Computed values

With PET-OMat-S (machine-learned potential), we obtain for TaNbAsP in Imm2, No. 44 a formation energy from the elements of -0.76 eV atom⁻¹. Measurements on NiSi2 (Fm-3m) find a volume of 13.17 Å³/atom (diffraction). With MACE-MPA-0 (machine-learned potential), we obtain for nickel disilicide in Fm3̄m, No. 225 an atomic volume of 13.5 Å³/atom. With PBE0@PBE, we obtain for a (112̄0)-oriented RbO₃Br surface in R3m, No. 160 (6.1 Å thick film) an electron affinity χ of 1.24 eV. Calculations on Cu₅Ag₃ in I4/mmm, No. 139 with PET-MAD-S 1.6 (machine-learned potential) yield a formation energy from the elements of 0.12 eV atom⁻¹.